Simulation summary

At the r2SCAN level, CsCl-type PdMn (remark: not the ground state) shows an average volume per atom of 15 Å³/atom. In the lab, PdMn (Pm-3m) shows a volume of 15.63 Å³/atom (diffraction). According to PBE+U, EuLa₃Rh₂Al₁₄ (Imm2) has an average volume per atom of 21 Å³/atom. At the PBEsol level, Pt₄Bi₇Sb (R3) shows an average volume per atom of 25 Å³/atom. At the r2SCAN level, LaCu₄Al₈ (I4/mmm) shows an average volume per atom of 15 Å³/atom. According to PBE+D3(BJ), Ga₄TeSe₂S (P3m1) has an average volume per atom of 25 Å³/atom. At the PBEsol level, ordered ZnS₀.₂₅Se₀.₇₅ (P4/mmm) shows an average volume per atom of 18 Å³/atom. At the PBE level, Cd₃ZnSe₂Te₂ (Cm) (-2% uniaxial strain along [001]) shows an average volume per atom of 31 Å³/atom. According to PET-OMat-S (machine-learned potential), Ti₂NbCo₂Al₃ (Pmm2) has an average volume per atom of 15 Å³/atom. At the PBE+U level, BaSrCoNiO5 (Pmmm) (at 2 GPa) shows an average volume per atom of 13 Å³/atom. At the PBE level, Mo₂N (I4₁/amd) (+2% biaxial strain in the (110) plane) shows an average volume per atom of 12 Å³/atom. Experiment gives unstrained Mo2N (I41/amd) a volume of 11.76 Å³/atom (diffraction). According to MACE-MPA-0 (machine-learned potential), TaCr₂CN₂ (Amm2) has an average volume per atom of 9 Å³/atom. According to PBE+D4, Ga₂AlP₃ (P3m1) has an average volume per atom of 20 Å³/atom. At the PBEsol level, Pt₃Ge (C2/m) shows an average volume per atom of 15 Å³/atom. According to PBE, Cu (Fm3̄m) has an average volume per atom of 12 Å³/atom. In experiments on Cu (Fm-3m), the volume is 11.50 Å³/atom (diffraction). At the WC level, AuBiSn2 (P-3m1) shows an average volume per atom of 28 Å³/atom. According to PET-OMAD-S+D3(BJ) (machine-learned potential), NbOCl₃ (P4₂/mnm) (at 3 GPa) has an average volume per atom of 19 Å³/atom. Experiment gives NbOCl3 (P42/mnm) at ambient pressure a volume of 23.40 Å³/atom (diffraction). At the r2SCAN level, AuCu3Sn4 (Pmma) (+1% biaxial strain in the (001) plane) shows an average volume per atom of 20 Å³/atom. According to PBE, Zr₂GeSiO₈ (I4̄) (-1.6% uniaxial strain along [100]) has an average volume per atom of 10 Å³/atom. At the PET-OMAD-S (machine-learned potential) level, wurtzite SiC (-1% uniaxial strain along [0001]) shows an average volume per atom of 10 Å³/atom. Experimentally, unstrained SiC (P63mc) has a volume of 10.34 Å³/atom (diffraction). At the Stillinger-Weber (force field) level, ordered ZnSe₀.₂₅Te₀.₇₅ (Pmm2) shows an average volume per atom of 27 Å³/atom. At the PW91 level, rutile SnO₂ (P4₂/mnm) (-1.5% uniaxial strain along [100]) shows an average volume per atom of 13 Å³/atom. When unstrained SnO2 (P42/mnm) is measured, the volume is 11.92 Å³/atom (diffraction). At the PET-OMAD-S (machine-learned potential) level, PbCl₂ (P4₂/mnm) shows an average volume per atom of 33 Å³/atom. As measured, PbCl2 (Pnma) has a volume of 25.91 Å³/atom (diffraction). According to PBE+D3, β-NaS (P6₃/mmc) (+3% biaxial strain in the (11-20) plane) has an average volume per atom of 23 Å³/atom. In the lab, unstrained NaS (R-3m) shows a volume of 26.23 Å³/atom (diffraction). According to MACE-MPA-0 (machine-learned potential), BaSrTi2O6 (I4mm) (+2.4% biaxial strain in the (001) plane) has an average volume per atom of 13 Å³/atom. According to r²SCAN+D4, B1 LiCl has an average volume per atom of 16 Å³/atom. Experiment gives it a volume of 17.00 Å³/atom (diffraction). According to r2SCAN, NbWSi₄ (C2/m) has an average volume per atom of 14 Å³/atom. According to LDA, β-NiGa has an average volume per atom of 12 Å³/atom. In the lab, it shows a volume of 12.02 Å³/atom (diffraction). At the GFN1-xTB (tight binding) level, SnSi₅C₆ (Pm) (+1.5% biaxial strain in the (001) plane) shows an average volume per atom of 12 Å³/atom. According to PBE, ZrNb₅ (P2/m) (+0.75% uniaxial strain along [010]) has an average volume per atom of 19 Å³/atom. At the LDA level, ilmenite-type SnMnO3 (R-3) (remark: not the ground state) shows an average volume per atom of 12 Å³/atom. Experiment gives it a volume of 12.02 Å³/atom (diffraction). At the PBEsol level, KSc₂AgO₄ (C2/m) (+3% uniaxial strain along [100]) shows an average volume per atom of 13 Å³/atom. According to PBEsol, ordered Ge₁.₅Si₁.₅N₄ (Pm) (+1% biaxial strain in the (010) plane) has an average volume per atom of 12 Å³/atom.